DFT results

TPSS run on BaLa2N2 (I4/mmm), lattice fixed to that of BaY2N2 finished: calculated band gap = 0.00 eV
r2SCAN run on Mn3Pd (P-4m2) finished: calculated band gap = 0.00 eV
evGW0@r²SCAN run on InO7Pb2Y (Imma) finished: calculated band gap = 1.18 eV
HSE06 run on La2Rh3Cd (R-3m), on the lattice of La2Rh3Zn finished: calculated band gap = 0.00 eV
HSE06 run on Ba3Sn2O7 (Cmmm), -1.6% biaxial strain in the (100) plane finished: calculated band gap = 3.57 eV
r2SCAN run on Ag2CeN2 (P-3m1), -1.2% biaxial strain in the (0001) plane finished: calculated band gap = 0.00 eV
PBEsol run on ordered Sn0.75Si0.25 (Imm2), under 1 GPa finished: calculated band gap = 0.00 eV
HSE06 run on Al5MoNiTi (P2) finished: calculated band gap = 0.00 eV
OFR2 run on Rb2TeCl4Br2 (I4/mmm) finished: calculated band gap = 2.08 eV
rev-vdW-DF2 run on NTa2 (P-31m), uniaxial strain ∥ [1-100]: +2.4%, transverse dimensions constant finished: calculated band gap = 0.00 eV [expt.: unstrained NTa2 (hexagonal, P63/mmc): band gap = 0 eV (metallic, no gap)]
r2SCAN run on Bi3Ca7O2 (I4/mmm) finished: calculated band gap = 0.00 eV
PBEsol run on orthorhombic Bi2Se3 (Pnma), -1.5% biaxial strain in the (001) plane finished: calculated band gap = 0.85 eV [expt.: unstrained Bi2Se3 (tetradymite, R-3m): band gap = 0.27 eV (298 K)]
HSE06 run on Cl3KMg (R-3) finished: calculated band gap = 6.66 eV
HSE06 run on Pt2Se6Ti (C2/m), lattice fixed to that of ZrPt2Se6 finished: calculated band gap = 0.89 eV
SOGGA11 run on O6Sb2Sn (C2/c), under biaxial strain of -0.8% in the (001) plane finished: calculated band gap = 0.00 eV
MS-PBEl run on HfInPd2 (P4/mmm), uniaxial strain ∥ [100]: +1.5%, transverse dimensions constant finished: calculated band gap = 0.00 eV [expt.: unstrained HfInPd2 (Heusler, Fm-3m): band gap = 0 eV (a metal, no gap)]
HSE06 run on Pb7SnS6Se2 (C2/m), -1% biaxial strain in the (100) plane finished: calculated band gap = 0.51 eV
HSE06 run on Mg2GeO4 (I-42d), -3% biaxial strain in the (001) plane finished: calculated band gap = 5.19 eV [expt.: Mg2GeO4 (spinel, Fd-3m): optical gap = 5.1 eV (film, spectroscopic ellipsometry)]
GW (G₀W₀@PBEsol) run on AlB2 (P6/mmm), +2% uniaxial deformation along [1-100] finished: calculated band gap = 0.00 eV
PBEsol+DMFT run on Zr3NbAl2C2 (P-6m2) finished: calculated band gap = 0.00 eV
DSH run on dry ice (CO2), uniaxial strain ∥ [110]: +3%, transverse dimensions constant finished: calculated band gap = 12.35 eV
r²SCAN+D3(BJ) run on fcc Ar, under biaxial strain of -0.8% in the (111) plane finished: calculated band gap = 9.58 eV [expt.: unstrained Ar (Fm-3m): optical gap = 12.06 eV (n=1 exciton in vacuum-ultraviolet absorption)]
optB88-vdW run on Cu2Sn2Te3 (P21/c) finished: calculated band gap = 0.00 eV
HSE06 run on Ba4Bi2S (I4/mmm), under 4.5 GPa finished: calculated band gap = 0.97 eV
PBEsol+DMFT run on Lu2FeGaC (P4/mmm) finished: calculated band gap = 0.00 eV
GW (G₀W₀@HSE06) run on Ga2AlN3 (P3m1), +2% biaxial strain in the (0001) plane finished: calculated band gap = 4.18 eV [expt.: Ga2AlN3 (alloy, P63mc): band gap = 4.09 eV (film, photoluminescence peak)]
OFR2 run on AlMo5Ti4 (P4/mmm) finished: calculated band gap = 0.00 eV
HSE06 run on SrCaCu2As2 (P-3m1), -0.75% uniaxial strain along [0001] finished: calculated band gap = 0.57 eV
HSE06 run on C6Ge2Si5Sn3 (P3m1), +1.6% (0001) biaxial strain, out-of-plane dimension fixed finished: calculated band gap = 0.00 eV
HSE06 run on AgAu3Cu3In (P-6m2) finished: calculated band gap = 0.00 eV
PBEsol run on perovskite CaH3Rb finished: calculated band gap = 3.04 eV
WC run on montroydite (HgO) (Pnma) finished: calculated band gap = 1.04 eV [expt.: band gap = 1.9 eV (montroydite)]